{"compound": "C4H5NO3", "space_group": "P2_12_12_1", "system": "at 2 GPa", "method": "r²SCANh", "calculated VBM–CBM gap [eV]": 5.45}
{"compound": "PbHg3SSe3", "space_group": "P3m1", "method": "M05", "remark": "doubtful", "calculated VBM–CBM gap [eV]": 1.81}
{"compound": "CuNCO", "space_group": "Cm", "method": "DD-r²SCANH", "calculated VBM–CBM gap [eV]": 5.01}
{"compound": "MgMnCo2", "space_group": "R-3m", "method": "HSEsol", "calculated VBM–CBM gap [eV]": 0.00}
{"compound": "Cu2CdGeSe2Te2", "space_group": "P1", "system": "P1 order with 67% unlike pairs", "method": "PBEsol", "calculated VBM–CBM gap [eV]": 0.00}
{"compound": "ZrIr2Pt", "space_group": "P4/mmm", "method": "LAK", "calculated VBM–CBM gap [eV]": 0.00}
{"compound": "Ca2N2Br", "space_group": "C2/c", "system": "-1% biaxial strain in the (010) plane", "method": "r2SCAN", "calculated VBM–CBM gap [eV]": 0.00}
{"compound": "Au4Si", "space_group": "I4/m", "method": "r²SCAN+SOC", "calculated VBM–CBM gap [eV]": 0.00}
{"compound": "Mn4Ru8SbAs3", "space_group": "Pm-3m", "method": "PBEsol+SOC", "calculated VBM–CBM gap [eV]": 0.00}
{"compound": "Bi2O2Se", "space_group": "I4/mmm", "system": "+1.5% uniaxial strain along [100]", "method": "HSE06", "calculated VBM–CBM gap [eV]": 0.98}
{"compound": "TlAlPAs", "space_group": "Pmm2", "method": "PBEsol", "remark": "doubtful: the gap is so narrow that the bands may be crossed or inverted", "calculated VBM–CBM gap [eV]": 0.03}
{"compound": "δ-VPO5", "system": "+1% uniaxial strain along [001]", "method": "GW (G0W0@r²SCAN)", "calculated VBM–CBM gap [eV]": 3.95}
{"compound": "Sn3Se4Te2", "space_group": "P-6m2", "method": "r²SCAN+D3(BJ)", "calculated VBM–CBM gap [eV]": 0.00}
{"compound": "Sr2ScCuO6", "space_group": "Fm-3m", "method": "r2SCAN", "calculated VBM–CBM gap [eV]": 0.00}
{"compound": "PdTe2", "space_group": "P-3m1", "system": "+3% biaxial strain in the (10-10) plane, other dimensions held", "method": "HSE06", "calculated VBM–CBM gap [eV]": 0.00, "experiment": "unstrained PdTe2 (P-3m1): band gap = 0 eV (a metal, no gap)"}
{"compound": "TaAg8", "space_group": "I4/mmm", "system": "+0.8% biaxial strain in the (001) plane", "method": "PBEsol", "calculated VBM–CBM gap [eV]": 0.00}